LDA predicts that Ag2CuSn in P2_1/m (+3% isotropic strain within the (100) plane) has a lattice parameter a of 4.659 Å, a lattice parameter b of 4.622 Å, a length of lattice vector c of 6.163 Å, a theoretical density of 9.960 g/cm^3, a ⟨d_NN⟩ of 2.696 Å and a minimum distance from Ag to its nearest neighbors of 2.666 Å.
PBEsol gives ordered Hf0.6Zr0.4N in Immm a lattice parameter a of 3.189 Å, a lattice parameter b of 4.514 Å, a length of lattice vector c of 16.00 Å, a theoretical density of 11.36 g/cm^3 and a ⟨d_NN⟩ of 2.235 Å.
r2SCAN+rVV10 gives HfO3Sn in R-3 a lattice parameter a of 5.365 Å, a theoretical density of 6.801 g/cm^3, a ⟨d_NN⟩ of 2.086 Å, a minimum distance from Sn to its nearest neighbors of 2.156 Å and a d_max from Sn to its first coordination shell of 2.156 Å.
PBEsol predicts that As2GaIn2P in P3m1 (+2% [0001] uniaxial strain) has a lattice parameter a of 4.138 Å, a length of lattice vector c of 10.41 Å, a theoretical density of 5.165 g/cm^3, a ⟨d_NN⟩ of 2.522 Å, a minimum distance from In to its nearest neighbors of 2.552 Å and a d_max from In to its first coordination shell of 2.670 Å.
PBEsol predicts that ordered Ge0.25Si0.75O2 in R3m has a lattice parameter a of 5.340 Å, a length of lattice vector c of 26.24 Å, a theoretical density of 2.190 g/cm^3 and a ⟨d_NN⟩ of 1.617 Å.
PBEsol gives Co5IrTa2 in Amm2 (-1.2% isotropic strain within the (010) plane) a lattice parameter a of 4.114 Å, a lattice parameter b of 5.273 Å, a length of lattice vector c of 8.842 Å, a theoretical density of 14.70 g/cm^3, a ⟨d_NN⟩ of 2.478 Å and a minimum distance from Ta to its nearest neighbors of 2.496 Å.
PBEsol gives C7Ta6Zr in R-3m (at 8 GPa) a lattice parameter a of 3.135 Å, a length of lattice vector c of 53.80 Å, a theoretical density of 13.72 g/cm^3, a ⟨d_NN⟩ of 2.210 Å, a minimum distance from Ta to its nearest neighbors of 2.197 Å and a d_max from Ta to its first coordination shell of 2.212 Å.
PBE gives ordered Sc0.875In0.125N in P2/m (+1.5% isotropic strain within the (001) plane) a lattice parameter a of 5.647 Å, a lattice parameter b of 3.265 Å, a length of lattice vector c of 10.57 Å, a theoretical density of 4.684 g/cm^3, a ⟨d_NN⟩ of 2.267 Å and a minimum distance from N to its nearest neighbors of 2.229 Å.
PBE predicts that pretulite (O4PSc) (+1% isotropic strain within the (001) plane) has a lattice parameter a of 6.736 Å, a length of lattice vector c of 5.797 Å, a theoretical density of 3.533 g/cm^3, a ⟨d_NN⟩ of 1.664 Å, a minimum distance from Sc to its nearest neighbors of 2.218 Å and a d_max from Sc to its first coordination shell of 2.256 Å. In experiments on unstrained O4PSc (I41/amd), a = 6.589, c = 5.806 Å (diffraction). In experiments on unstrained O4PSc (tetragonal, I41/amd), the density is 3.7 g/cm³.
PBE gives ordered Ta0.5Nb0.5As0.5P0.5 in Imm2 (+2% isotropic strain within the (001) plane) a lattice parameter a of 3.459 Å, a lattice parameter b of 3.484 Å, a length of lattice vector c of 11.40 Å, a theoretical density of 9.181 g/cm^3, a ⟨d_NN⟩ of 2.583 Å and a minimum distance from As to its nearest neighbors of 2.634 Å.
r2SCAN gives ordered In0.6Al0.4As in R3m a lattice parameter a of 4.194 Å, a length of lattice vector c of 51.52 Å, a theoretical density of 4.906 g/cm^3, a ⟨d_NN⟩ of 2.538 Å, a minimum distance from As to its nearest neighbors of 2.447 Å and a d_max from As to its first coordination shell of 2.650 Å.
PBE gives ordered Hf0.5Zr0.5O2 in P-4m2 a lattice parameter a of 3.605 Å, a length of lattice vector c of 5.255 Å, a theoretical density of 8.113 g/cm^3 and a ⟨d_NN⟩ of 2.072 Å.
PBEsol predicts that ordered GeS0.5Te0.5 in Pm has a lattice parameter a of 4.175 Å, a lattice parameter b of 3.963 Å, a length of lattice vector c of 5.819 Å, a theoretical density of 5.270 g/cm^3, a ⟨d_NN⟩ of 2.559 Å and a conventional-cell β of 93.67 deg.
r2SCAN gives Co6NbTi in P4/mmm (+1.5% isotropic strain within the (001) plane) a lattice parameter a of 3.628 Å, a length of lattice vector c of 7.024 Å, a theoretical density of 8.880 g/cm^3, a ⟨d_NN⟩ of 2.516 Å, a minimum distance from Nb to its nearest neighbors of 2.543 Å and a d_max from Nb to its first coordination shell of 2.565 Å.
PBEsol gives CaTi4O8 in R-3m a lattice parameter a of 5.851 Å, a length of lattice vector c of 16.81 Å, a theoretical density of 3.593 g/cm^3 and a ⟨d_NN⟩ of 2.015 Å.
PBEsol predicts that CN2NbTi2 in P-3m1 (-4.5% isotropic strain within the (0001) plane) has a lattice parameter a of 2.889 Å, a length of lattice vector c of 7.800 Å, a theoretical density of 6.734 g/cm^3, a ⟨d_NN⟩ of 2.100 Å, a minimum distance from C to its nearest neighbors of 2.086 Å and a d_max from C to its first coordination shell of 2.086 Å.
PBE gives Ho9Co2P4 in P4/mbm a lattice parameter a of 12.83 Å and a length of lattice vector c of 3.942 Å.
PBE predicts that Br6Cs2CuIn in I4/mmm (+0.75% isotropic strain within the (110) plane) has a lattice parameter a of 8.108 Å, a length of lattice vector c of 10.73 Å, a theoretical density of 4.348 g/cm^3, a ⟨d_NN⟩ of 2.827 Å, a minimum distance from Cu to its nearest neighbors of 2.356 Å and a d_max from Cu to its first coordination shell of 2.356 Å.
PBEsol predicts that AlBi2Cu12Zn in P-6m2 has a lattice parameter a of 5.493 Å, a length of lattice vector c of 8.382 Å, a theoretical density of 9.650 g/cm^3, a ⟨d_NN⟩ of 2.555 Å, a minimum distance from Al to its nearest neighbors of 2.620 Å and a d_max from Al to its first coordination shell of 2.752 Å.
PBEsol gives Zn2SiGeN4 in Pc a lattice parameter a of 5.110 Å, a lattice parameter b of 5.342 Å, a length of lattice vector c of 8.121 Å, a theoretical density of 5.532 g/cm^3, a ⟨d_NN⟩ of 1.832 Å and a conventional-cell β of 128.9 deg.
r2SCAN gives Cs2F6Pd in Fm-3m (-2% [111] uniaxial strain) a lattice parameter a of 8.965 Å, a theoretical density of 4.485 g/cm^3, a ⟨d_NN⟩ of 2.199 Å, a minimum distance from Pd to its nearest neighbors of 1.925 Å, a d_max from Pd to its first coordination shell of 1.925 Å and a ⟨ε_⊥⟩ of 0.661 %. As measured, unstrained Cs2F6Pd (cubic, Fm-3m) has a = 9.01 Å.
PBEsol gives ordered In0.5Ga0.5P0.25As0.75 in Pm a lattice parameter a of 5.797 Å, a lattice parameter b of 4.103 Å, a length of lattice vector c of 8.263 Å, a theoretical density of 5.279 g/cm^3, a ⟨d_NN⟩ of 2.460 Å and a conventional-cell β of 90.09 deg.
PBE+U predicts that Co3Na2O8Ta in P1 has a lattice parameter a of 5.920 Å, a lattice parameter b of 6.376 Å and a length of lattice vector c of 10.08 Å.
r2SCAN predicts that Ge6SSe3Te2 in C2/m has a lattice parameter a of 17.66 Å, a lattice parameter b of 4.034 Å, a length of lattice vector c of 8.109 Å, a theoretical density of 5.686 g/cm^3, a ⟨d_NN⟩ of 2.763 Å and a conventional-cell β of 103.9 deg.